Sc2BC2 (I4/mmm)
functional: phonons alone in r²SCAN, at 300 K
r2SCAN electron mean free path at room temperature: 8.0 nm

PrAlSi (I4_1md)
functional: rev-vdW-DF2
calculated density: 4.97 g/cm3
formation energy with respect to competing phases: -62 meV per atom
electronic DOS g(EF): 0.06 per eV per atom

ottemannite Sn2S3
functional: HSE06+D3
calculated minimum direct energy gap: 1.11 eV
calculated density: 4.97 g/cm3
formation energy with respect to competing phases: 2 meV per atom
measured: density = 4.87 g/cm³ (ottemannite, synthetic)

Sc3AsS2 (P-3m1)
functional: r²SCAN
G: 62 GPa
elastic modulus (E): 154 GPa

ZrFe6Ga6 (Immm)
functional: r²SCAN
cell volume per atom: 13.9 Å3/atom

ZnInAsSe (Pmn2_1)
functional: HSE06
calculated band gap Eg: 1.00 eV

Cd2SnO4 (Pbam), (010) surface
functional: r²SCAN
VBM depth below vacuum: 6.01 eV

HfN (P-6m2)
functional: r²SCAN
maximum local magnetic moment: 0.09 μB
μ_0M_s: 0.00 T
magnitude of the spin polarization at the Fermi level: 0.00 %
magnetic energy difference ΔE = E_other − EFM (lowest-energy other order): -17 meV per magnetic atom

HfVO4 (P2/c), temperature: 300
functional: r²SCAN+U
remark: without scattering by spins
r2SCAN+U Boltzmann-transport lattice thermal conductivity κl along the highest-κ direction at room temperature: 9.72 W/mK
directionally averaged isotopically pure lattice thermal conductivity κ_lat at room temperature from the Boltzmann transport equation with r²SCAN+U: 8.32 W/mK
BTE-calculated LTC along the a axis at room temperature using r2SCAN+U: 9.57 W/mK
b-axis κL at room temperature from the phonon BTE with r2SCAN+U: 6.02 W/mK
phonon thermal conductivity in the c direction at room temperature from the BTE with r2SCAN+U force constants: 9.24 W/mK

Pb2MnWO6 (Fm-3m)
functional: r²SCAN+U
maximum local magnetic moment: 4.19 μB
μ_0M_s: 0.00 T
magnetic energy difference ΔE = E_other − EFM (lowest-energy other order): -10 meV per magnetic atom

BaCrTeO6 (C2)
functional: HSE06
calculated minimum direct energy gap: 2.89 eV
calculated band gap including spin-orbit coupling: 2.89 eV

SrLa2O4 (Cmce)
functional: Meep, on r²SCAN with the gap of HSE06
WGP ER (λ = 193 nm): 25.0 dB
WGP transmission T (λ = 193 nm): 20 %

parkerite-type Ni3Bi2Se2
functional: r²SCAN+rVV10
calculated density: 9.34 g/cm3
formation energy with respect to competing phases: -13 meV per atom
cohesive energy: 3.85 eV/atom
electronic DOS g(EF): 0.31 per eV per atom
measured: density = 9.21 g/cm³ (Bi2Ni3S2 type (parkerite), single crystal, X-ray density, X-ray diffraction)

CdGaSbTe (R3m), temperature: 300
functional: r²SCAN+rVV10
lattice contribution to the thermal conductivity at room temperature, maximized over direction (Boltzmann equation, r2SCAN functional): 7.44 W/mK
direction-averaged phonon thermal conductivity of the isotopically pure crystal at room temperature from the Boltzmann transport equation with r2SCAN: 7.12 W/mK
4-phonon to total scattering rate ratio for heat-carrying modes (phonon BTE, r2SCAN, 300 K): 21.9 %
phonon mean free path at which the normalized cumulative κL reaches 0.5 (BTE with r2SCAN, T = 300 K): 53.1 nm
κ_lat along the a axis at room temperature from the phonon Boltzmann equation in r2SCAN: 7.44 W/mK
component of the lattice thermal conductivity tensor along b at room temperature (DFT-r2SCAN, BTE): 7.44 W/mK

InBi2Te (P4/mmm), (210)-oriented surface
functional: r²SCAN+rVV10
surface energy: 0.41 J/m2

wurtzite BeSe (P63mc)
functional: PBEsol, with the gap widened to HSE06's
ε∞ (scissor-corrected to the HSE06 gap): 5.5
ε_static (Eg widened to the HSE06 value): 7.2

Nb2PdAl3 (P6_3/mmc)
functional: PBEsol
300 K nanowire resistivity for a square cross section 8 nm on a side: 22.9 micro-ohm cm

Sr2SiS4 (P2_1/m)
functional: HSE06
calculated band gap Eg: 3.96 eV
measured: optical gap = 4.35 eV (roughly, the onset of absorption, at an unstated temperature, by diffuse reflectance, on a powder)

YPt2Si (Pnma), (211)-oriented surface
functional: r²SCAN
surface energy: 1.42 J/m2

MgFe2PdO6 (R3)
functional: r²SCAN
cell volume per atom: 10.3 Å3/atom

ZrV2O7 (Pa-3)
functional: r²SCAN+U
calculated density: 2.86 g/cm3
formation energy with respect to competing phases: -33 meV per atom
measured: density = 3.0223 g/cm³ (cubic, ceramic, 300 K, XRD Rietveld refinement)

WGe2 (P6_222)
functional: r²SCAN
cell volume per atom: 15.1 Å3/atom

CaNi5 (P6/mmm)
functional: r²SCAN, from the optical spectrum
free-carrier plasma energy: 4.48 eV

CrSbO4 (I4_1md)
functional: r²SCAN+U
magnetic moment per atom: 0.00 Bohr magnetons per atom

Li2Mg2Si5O13 (P-1)
functional: DD-r²SCANH
calculated band gap Eg: 8.88 eV

TiNi6Cu (P4/mmm)
functional: Meep, on r²SCAN
WGP ER (λ = 193 nm): 11.7 dB
WGP transmission T (λ = 193 nm): 26 %

NaAcS2 (R-3m)
functional: r²SCAN
cell volume per atom: 27.5 Å3/atom

AgHg2InTe4 (I-42m), temperature: 300
functional: Boltzmann equation in the hybrid HSE06
remark: k-mesh untested
mean phonon thermal conductivity at room temperature from Boltzmann transport with the HSE06 hybrid functional: 1.32 W/mK
smallest eigenvalue of κ_lat (HSE06, phonon BTE, T = 300 K): 1.24 W/mK
κL,max/κL,min at room temperature (HSE06, BTE): 1.10

MoNiP (P-62m), (11-21) surface, no spin
functional: r²SCAN
surface energy: 1.86 J/m2

CaPd4Te2 (P42/mnm)
functional: r²SCAN
formation enthalpy: -0.68 eV/atom

Sb8Te9 (R-3m), (0001)-oriented surface
functional: r²SCAN
surface energy: 0.05 J/m2

Sr2PbO4 (Cmce), gap: HSE06, wavelength: 589, thickness: 500
functional: r²SCAN with independent particles and HSE06's gap
polarization-dependent absorption edge shift: 0.18 eV
α(589 nm): 0.00 per μm
maximum theoretical power conversion efficiency (PCE) of a solar absorber layer 500 nm thick: 2.3 %
electronic contribution to the relative permittivity at the independent-particle level: 4.06